DFT-LDA run on Cu3Au-type Pd3Sn, under biaxial strain of +3% in the (111) plane finished: mean atomic volume = 15.8 Å³/atom [experiment: unstrained Pd3Sn (Pm-3m): volume = 15.61 Å³/atom (diffraction)]